Calculated properties

Crystal, Symmetry, System, Functional, Remark, Result, measured
pyrite-type ruthenium disulfide, -, -, SevenNet-0 (machine-learned potential), -, volume 15.1 Å3/atom, volume 14.72 Å³/atom (diffraction)
MgCdZn2S4, Cm, "(010) surface, 7.8 Å film", DFT (LDA), -, valence band maximum below the vacuum level 6.49 eV, -
tungstenite (tungsten disulfide), "P63/mmc, hexagonal", "neutral tungsten vacancy, biaxially strained by +2.4% in the (0001) plane, cell of 24 atoms", PBE+D3(BJ), "doubtful: the moment doesn't fit the electron count, so bands are partly filled on this k-mesh", total magnetization of the cell 0.689 Bohr magnetons; largest atomic spin magnetic moment 0.113 Bohr magnetons, -
ZnO, P42/mnm, "(100) surface, 11.0 Å film", DFT-PBEsol, -, surface energy σ 0.68 J m-2, -
N2TiZr, "R-3m, rhombohedral", "neutral oxygen interstitial defect, cell size N_atoms = 28", DFT-PBE, -, density of states within about 0.4 eV of the Fermi energy 0.355 states/eV per atom, -
Sr2ZrTiO6, I4/m, "Sb substituting for Zr, 1 in 4", DFT-PBEsol, "doubtful: the moment doesn't fit the electron count, so bands are partly filled on this k-mesh", calculated widest DOS gap near the Fermi level E_F 2.932 eV; calculated E_gap (HOMO-LUMO) 0.000 eV, -
rock-salt ZrC, Fm-3m, "(001) surface, 9.4 Å film", DFT (LDA), doubtful: it includes the strain energy of another functional's geometry, surface energy σ 1.99 J m-2, ZrC (Fm-3m): mean surface energy 0.9 J/m²
cubic strontium titanate, -, "sulfur atom occupying an oxygen lattice site, 1-in-24 replacement", MACE-MPA-0 (machine-learned potential), -, substitution energy 4.51 eV, -
NbO8V3, "C222, orthorhombic", -, PBE+U, -, density of states within about 0.4 eV of the Fermi energy 0.157 states/eV per atom; spin polarization around the Fermi energy 100 %; largest atomic spin magnetic moment 1.411 Bohr magnetons, -
HfSi4Ti(010) surface, "Amm2, orthorhombic", 3.6 Å thick film, DFT-PBE, -, WF 4.51 eV, -
GeSi(100) surface, "Iba2, orthorhombic", "H-passivated thin film, t = 13.5 Å", SevenNet-l3i5 (machine-learned potential), -, excess energy per unit surface area vs. the bulk and free H2 molecules 0.216 J m-2, -
wurtzite gallium arsenide, "P63mc, hexagonal", "sulfur atom occupying an arsenic lattice site, -1.2% biaxial strain in the (0001) plane, 1/36 doping", DFT-PBE, -, a 4.001 angstrom; c 6.682 angstrom; mean distance between the dopant and its 4 nearest neighbours 2.492 angstrom; volume change per atom -0.213 %, -
CoPtSi4, "R-3m, rhombohedral", -, SevenNet-l3i5 (machine-learned potential), -, formation enthalpy -0.49 eV/atom, -
BiSb3Se3Te3, -, 2D sheet, r2SCAN+D4, doubtful, valence band maximum below the vacuum level 5.05 eV, -
SSeW, "P-3m1, trigonal", "neutral copper interstitial defect, +1.5% biaxial strain in the (0001) plane of the ordered structure, 24-atom supercell, referenced to the pure elements", DFT (LDA), doubtful: it includes the strain energy of another functional's geometry, ΔE_f 1.54 eV, -
Si7Sn, "R3, rhombohedral", "neutral tin vacancy, 32-atom cell, Si-rich growth conditions", DFT-PBEsol, -, ΔE_f 2.80 eV, -